Calculated properties

cubic TaW (space group Fd-3m) | BEEF-vdW | volumetric mass density 17.77 g cm⁻³ | energy above the convex hull of competing phases 32 meV per atom | total DOS at the Fermi energy 0.78 per eV per atom
trigonal Cd5TeSe4 (space group P3m1), C_{i} center | the study of a defect (r²SCAN+rVV10, against HSE06's band edges) | energy of formation of the defect with the Fermi energy at the gap centre, in the growth limit that favours it 5.34 eV | ΔE_f of the interstitial (E_F at mid-gap, μ of the pure element) 5.34 eV
Ca48HfGe7O64 (space group Fm-3m) | r²SCAN | volumetric mass density 3.62 g cm⁻³ | energy above the convex hull of competing phases 63 meV per atom | cohesion energy 5.63 eV/atom
monoclinic Co7Al3(510) slab (space group C2/m) | r²SCAN | work function 4.90 eV
ZrTe4 (space group I41/a) | r²SCAN | volume per atom 32.6 Å^3/atom
α-quartz silicon dioxide, As_{Si} center | the study of a defect (r²SCAN, against HSE06's band edges) | energy of formation of the defect with the Fermi energy at the gap centre, in the growth limit that favours it 1.63 eV
ScHf4N4 (space group I4/m) | r²SCAN | crystal elongation from the Wulff construction 1 | ECS flatness 1.01 | dominant facet family's share of the equilibrium crystal shape (ECS) area 59.1 % | mean surface energy of the equilibrium morphology 1.70 J/m² | formation energy at a particle size of 5 nm -1.556 eV/atom | sphericity of the Wulff shape 0.83
orthorhombic NaPt3O6 (space group Cmmm) | a search for hops corrected in HSE06 (with a learned potential, which alone relaxed some or all structures) | HSE06 diffusion barrier for interstitial copper along the most favourable path 1.295 eV
FeCo6Zn3 (space group P21/m) | r²SCAN | magnetization M 0.00 μ_B/atom
gamma-Nb4N3, He_{i} center | r²SCAN | single-atom helium binding energy in the host -3.84 eV | volume occupied by a single inserted He atom 5.2 Å3 | change in the cell's net magnetic moment due to a single helium interstitial 0.00 Bohr magnetons
tetragonal Li2SrSnTe4 (space group I-42m) | r²SCAN+rVV10 | magnetization M 0.00 μ_B/atom
10H-silicon carbide (space group P3m1), Mg_{Si} center | the study of a defect (r²SCAN, against HSE06's band edges) | energy of formation of the defect with the Fermi energy at the gap centre, in the growth limit that favours it 3.38 eV
TiRh4 (space group I4/m) | r²SCAN | elastic shear modulus 121 GPa | Young's modulus (Y) 314 GPa
trigonal CaCd2Sb2(10-13) slab (space group P-3m1) | r²SCAN+rVV10 | surface energy 0.66 J/m²
antifluorite dipotassium oxide | HSE | magnetization M 0.00 μ_B/atom
hexagonal HfFeGe (space group P-62m) | r²SCAN | heat of formation -0.55 eV/atom
α-magnesium sulphate | a hybrid's calculation of manganese's light (HSE06 ΔSCF on r²SCAN+U's structure, scaled to measurement) | Mn²⁺ emission energy 1.987 eV
trigonal Hg2Sb3 (space group P-31m) | r²SCAN+rVV10 | heat of formation 0.10 eV/atom
hexagonal LaNiSb (space group P63/mmc) | vdW-DF-cx | magnetization M 0.00 μ_B/atom
ZrTeSe (space group P3m1) | HSE | calculated smallest direct band-gap energy E_g,dir 0.95 eV
tetragonal Pt5ZnAs (space group P4/mmm) | r²SCAN+rVV10 | magnetization M 0.00 μ_B/atom
tetragonal TbPd5Ge (space group P4/mmm) | r²SCAN (remark: 4f moments left out) | magnetization M 0.00 μ_B/atom
Pr3Ni13B2 (space group P6/mmm) | r²SCAN | volume per atom 13.1 Å^3/atom
(NH4)8Ge(TeBr6)3Br6 (space group Pm-3m) | HSE06+D3 | calculated band gap E_g 2.05 eV